Simulation summary

Task: estimate the HSE06 result for NaLiZnS2 [Cm] (on the lattice of NaLiMnS2).
Answer: incompressibility 34 GPa

Task: estimate the PET-OMat-S (machine-learned potential) result for Ti7Ru [I4/mmm] (remark: without LO-TO splitting).
Answer: maximum zone-center phonon frequency (no LO-TO splitting) 249 1/cm

Task: estimate the PBEsol result for Hf5Bi4 [I4/m, No. 87].
Answer: E_f -0.20 eV/atom

Q: What does LDA give for Ti2Pt3Ni3 [Pmmm, No. 47] (remark: doubtful: it includes the strain energy of another functional's geometry)?
A: The E_f is -0.73 eV/atom.

Q: What does MACE-MPA-0 (machine-learned potential) give for LaInGeN2O2 [P3m1, No. 156] (remark: without LO-TO splitting)?
A: The maximum zone-center phonon frequency (no LO-TO splitting) is 917 1/cm.

Task: estimate the r²SCAN result for CdMg4Se2Te3 [C2/m, No. 12] (at a pressure of 1.5 GPa).
Answer: cell volume per atom 24.0 A^3/atom

Q: What does r²SCAN give for CuAu-type CuGaTe2?
A: The ρ is 5.901 g/cm³, the average nearest-neighbor distance is 2.585 Å, the lattice constant a is 4.259 Å, the c-axis length is 6.027 Å and the mean bond length between the Cu site and its 4 nearest neighbours is 2.560 Å.
As measured, CuGaTe2 (chalcopyrite, I-42d) has a density of 5.99 g/cm³.

Task: estimate the PBEsol result for Mn6SiGeC2 [I-42m] (+1% biaxial strain in the (001) plane) (remark: doubtful).
Answer: density of states N(E) averaged over approximately E_F ± 0.2 eV 0.538 states/eV per atom, DOS spin polarization near E_F 5.56 %, largest on-site spin moment 1.556 μ_B, elastic strain energy 3.413 meV per atom and ⟨σ_∥⟩ (tension positive) 5.091 GPa

Task: estimate the SCAN result for Ca3BiO6 [R-3, No. 148] (remark: doubtful: it includes the strain energy of another functional's geometry).
Answer: E_f -2.22 eV/atom

Task: estimate the LAK result for Li4RhAg3 [R-3m, No. 166].
Answer: density of states N(E) averaged over approximately E_F ± 0.2 eV 0.262 states/eV per atom

Task: estimate the SCAN0 result for C16H4F6P2O2 [P-1, No. 2].
Answer: calculated energy gap 2.93 eV

Q: What does GW (G0W0 from r2SCAN) give for AuCl3 [P21/c, No. 14]?
A: The calculated minimum direct energy gap is 3.268 eV and the median energy of optical transitions is 7.774 eV.

Task: estimate the HSE06 result for Y3InS6 [Cmc21, No. 36].
Answer: lattice constant a 10.68 Å, unit-cell edge length b 13.37 Å, c-axis length 6.573 Å, ρ 4.061 g/cm³, average nearest-neighbor distance 2.572 Å and minimum distance from S to its nearest neighbors 2.422 Å

Task: estimate the PBE0-1/3 result for La2Te2S [R-3m] (+1.5% biaxial strain in the (0001) plane).
Answer: calculated minimum direct energy gap 3.071 eV

Q: What does SevenNet-0 (machine-learned potential) give for MoAg2 [Immm]?
A: The lowest optical phonon frequency at Γ (imaginary shown as negative) is 74.80 1/cm.

Task: estimate the LDA result for Zr4C2AsO [R-3m, No. 166] (remark: doubtful: it includes the strain energy of another functional's geometry).
Answer: E_f -1.50 eV/atom

Task: estimate the DD-r2SCANH result for LiAs3O8 [C2/m, No. 12] (+3% biaxial strain parallel to (001)).
Answer: calculated energy gap 3.86 eV

Task: estimate the r²SCAN result for Mg2TiO4 [Imma, No. 74] (at a pressure of 4 GPa).
Answer: cell volume per atom 10.4 A^3/atom

Task: estimate the HSE06 result for chalcopyrite CuAlSe2 [I-42d] (-0.5% uniaxial strain along [001]).
Answer: cell volume per atom 21.8 A^3/atom
When unstrained CuAlSe2 (I-42d) is measured, the volume is 21.54 Å³/atom (diffraction).

Q: What does PBEsol+D3(BJ)-ATM+SOC give for Rn [Fm-3m, No. 225]?
A: The calculated minimum direct energy gap is 3.400 eV.

Q: What does PBEsol give for TiMnIrCu [P42/mmc, No. 131]?
A: The lowest optical phonon frequency at Γ (imaginary shown as negative) is 107.5 1/cm.

Q: What does PBEsol give for SrAuBi [R3m, No. 160]?
A: The cell volume per atom is 29.6 A^3/atom.
As measured, SrAuBi (P63/mmc) has a volume of 28.80 Å³/atom (diffraction).

Q: What does r²SCAN give for Mn2IrCo2PdGa2 [Pmmm, No. 47]?
A: The density of states N(E) averaged over approximately E_F ± 0.4 eV is 0.524 states/eV per atom, the DOS spin polarization near E_F is -1.11 %, the largest on-site spin moment is 3.611 μ_B and the ΔE vs. P-4m2 order is 53.08 meV per atom.

Q: What does PET-OMAD-S (machine-learned potential) give for Sc3S2 [R-3m, No. 166] (-1.5% biaxial strain parallel to (10-10))?
A: The cell volume per atom is 18.5 A^3/atom.